Calculated properties

| Crystal | Symmetry | Case | Functional | Remark | Result | expt. |
|---|---|---|---|---|---|---|
| ScAl2Si2 | P-3m1 | - | LDA | - | density of states within about 0.2 eV of the Fermi level 0.369 states/eV per atom | - |
| Au3AgCu2 | P4/mmm | on the lattice of Pd3AgCu2 | WC | - | density of states within about 0.2 eV of the Fermi level 0.262 states/eV per atom | - |
| TiNi4Ga | Cmmm | - | PBEsol | - | density of states within about 0.2 eV of the Fermi level 0.796 states/eV per atom; shear modulus (Hill average) 85.63 GPa; Young's modulus (Hill average) 223.3 GPa; Drude plasma energy (mean over directions) 4.304 eV; resistivity times mean free path, ρλ (mean over directions) 9.290 10⁻¹⁶ Ω m²; Poisson's ratio (Hill average) 0.304 | - |
| BaZn4Ge2Si | P4/mmm | - | PBEsol+D3(BJ) | - | density of states within about 0.2 eV of the Fermi level 0.242 states/eV per atom | - |
| Cu6InAl | P-6m2 | - | r2SCAN | - | density of states within about 0.2 eV of the Fermi level 0.308 states/eV per atom | - |
| SrPb2Bi | P4/mmm | +1.6% isotropic strain within the (110) plane | r2SCAN | doubtful | density of states within about 0.2 eV of the Fermi level 0.568 states/eV per atom | - |
| W3Ru | Fm-3m | - | WC | - | density of states within about 0.2 eV of the Fermi level 1.088 states/eV per atom; mean Fermi velocity 3.957 10⁵ m/s | - |
| TaCu2Al | P4mm | - | HSE06 | - | density of states within about 0.2 eV of the Fermi level 0.324 states/eV per atom; mean Fermi velocity 6.965 10⁵ m/s | - |
| TaVC2 | Pmmn | - | r2SCAN | - | density of states within about 0.2 eV of the Fermi level 0.448 states/eV per atom | - |
| LaScNi2Sn2 | P-3m1 | - | WC | - | density of states within about 0.2 eV of the Fermi level 0.515 states/eV per atom | - |
| TiNb2Mo3 | Cmmm | - | mBEEF | - | density of states within about 0.2 eV of the Fermi level 0.996 states/eV per atom | - |
| L21 ScCo2Sn | - | under 5 GPa pressure | OFR2 | - | density of states within about 0.2 eV of the Fermi level 0.346 states/eV per atom; mean Fermi velocity 4.521 10⁵ m/s; spin polarisation near the Fermi level 76.92 %; largest spin moment on one atom 0.693 μB | ScCo2Sn (Fm-3m) at ambient pressure: ordered moment 0.55 μB (for Co, magnetization at 5 K) |